Within r2SCAN, Ca2SnP2 (space group Cmc21) is found to have a mass per unit volume of 3.540 g/cc, a ⟨d_NN⟩ of 2.717 angstrom, a unit-cell parameter a of 3.900 angstrom, a cell parameter along the b axis of 19.74 angstrom, a unit cell dimension c of 6.357 angstrom and an average distance between Sn and its 3 nearest neighbours of 2.582 angstrom.

CaCo2GeP (space group I4mm) (fixed SrCo2GeP cell) was studied in PBEsol, where its calculated bandgap equals 0.00 eV.

Within r2SCAN, ZrNiAs (space group P63/mmc) is found to have a min. optical phonon freq. at Γ (imag. as negative) of 69.24 cm-1.

Within vdW-DF-cx, PtS2Cl2 (space group C2/m) (under uniaxial strain of +2.4% in the [010] direction) (remark: without LO-TO splitting) is found to have a highest Γ-point phonon frequency of 439 cm-1.

In the lab, CdS (wurtzite, zincblende) at ambient pressure shows a band gap of 2.42 eV (300 K, direct). CdS (space group P63mc) (at 6 GPa) was studied in optB88-vdW, where its calculated bandgap equals 1.23 eV.

Li2SrPbP2 (space group P-3m1) was studied in HSE06, where its enthalpy of formation equals -0.67 eV/atom.

As measured, unstrained MgWO4 (P2/c) has a volume of 10.98 Å³/atom (diffraction). wolframite-type MgWO4 (space group P2/c) ((001) biaxial strain, ε = -2%) was studied in r2SCAN, where its average volume per atom equals 10.6 Å3/atom.

Within r²SCAN+D3(BJ)-ATM, K2TeO4 (space group I-42m) is found to have a min. optical phonon freq. at Γ (imag. as negative) of 62.84 cm-1, an average ε_∞ of 2.046, a directionally averaged long-wavelength refractive index of 1.430 and a signed birefringence (n_ε − n_ω) of -0.008.

Within HSE06, ScAlN2 (space group R-3m) (under uniaxial strain of -1.6% in the [11-20] direction) is found to have a calculated bandgap of 1.87 eV.

Within r²SCAN+SOC, Ag4Pt2GaGe (space group P-6m2) is found to have an electronic density of states near the Fermi level (within about 0.2 eV) of 0.419 states/eV per atom.

Within optB88-vdW, W3Se2Te4 (space group P3m1) is found to have an enthalpy of formation of -0.16 eV/atom.

Within PET-OMat-S (machine-learned potential), RbPbSbCl6 (space group P312) (remark: without LO-TO splitting) is found to have a highest Γ-point phonon frequency of 233 cm-1.